CdZn3S3Te [P3m1]
functional: DFT-PBEsol
remark: doubtful: the gap is so narrow that the bands may be inverted
direction-averaged hole mass m_h (harmonic mean): 0.247 m₀

Ni4SnSi [P-6m2]
functional: DFT-PBEsol
density of states within about 0.2 eV of the Fermi energy: 0.574 states/eV per atom

vacancy-ordered double perovskite Cs2TeCl6, +2% biaxial strain in the (001) plane, other dimensions held
functional: DFT-PBEsol
remark: without LO-TO splitting
maximum zone-center phonon frequency (no LO-TO splitting): 275 cm⁻¹
observed: unstrained Cs2TeCl6 (Fm-3m): highest zone-centre phonon = 286 cm⁻¹ (powder, Raman)

BiVTe4 [P-6m2]
functional: DFT (LDA)
remark: doubtful: it includes the strain energy of another functional's geometry
enthalpy of formation: -0.07 eV atom⁻¹

CdZnSe2 [P-4m2]
functional: PET-OMAD-S+D3(BJ) (machine-learned potential)
ΔE (vs. Pmc21 phase): 2.29 meV/atom

RbAuBr4 [P21/c]
functional: HSE06@PBE
calculated E_g: 2.56 eV

rock salt LiCl [Fm-3m]
functional: DFT-PBE
mean atomic volume: 17.0 Å3/atom
observed: volume = 17.00 Å³/atom (diffraction)

CuGaO2 [P3m1]
functional: DFT-PBEsol
enthalpy of formation: -1.06 eV atom⁻¹

SnGe2Se3 [C2/m], +2.25% biaxial strain in the (010) plane, other dimensions held
functional: DFT-PBE
E(ε) − E(0): 7.511 meV/atom
average in-plane stress (tensile positive): 1.934 GPa

SrMnO3 [P63/mmc], spins ferromagnetic
functional: PBE+U
total magnetic moment per atom: 0.60 μB/atom

CePd2P2 [I4/mmm]
functional: DFT-PBE
crystallographic density D_x: 8.051 g cm⁻³
⟨d_NN⟩: 2.519 Å
lattice constant a: 4.106 Å
lattice parameter c: 10.15 Å
average Ce-site bond length (16 nearest neighbors): 3.189 Å
observed: a = 4.159, c = 9.901 Å (ThCr2Si2-type tetragonal, 300 K, powder XRD)

RbK2Mn2F7 [I4/mmm], +1.5% biaxial strain in the (001) plane, other dimensions held
functional: PBE0
remark: not the ground state
calculated E_g: 4.95 eV